DFT results

We ran r2SCAN+rVV10 on cubic TaCr2 (space group Fd-3m) and found that its volume is 14 Å³/atom. Experimentally, TaCr2 (P63/mmc) has a volume of 14.11 Å³/atom (diffraction).
We ran r2SCAN on orthorhombic Sc3NiC4 (space group Immm) and found that its volume is 11 Å³/atom.
When orthorhombic Zn3TeS2 (space group Imm2) (temperature: 300) is calculated with r2SCAN, the lattice thermal conductivity in its best direction at 300 K by the Boltzmann equation in r2SCAN is 17.31 W/(m K), the mean lattice thermal conductivity with one isotope of each element at 300 K by the Boltzmann equation in r2SCAN is 17.19 W/(m K), the share of the heat-carrying phonons' scattering that is by four-phonon collisions at 300 K by the Boltzmann equation in r2SCAN is 17.7 %, the free path beyond which half of the heat is carried at 300 K by the Boltzmann equation in r2SCAN is 225.2 nm, the lattice thermal conductivity along a at 300 K by the Boltzmann equation in r2SCAN is 15.80 W/(m K) and the lattice thermal conductivity along b at 300 K by the Boltzmann equation in r2SCAN is 17.31 W/(m K).
When trigonal K3V5O14 (space group P31m) is calculated with r2SCANh, of the electrons alone, at long wavelengths, the birefringence is 0.427 and the refractive index is 1.950.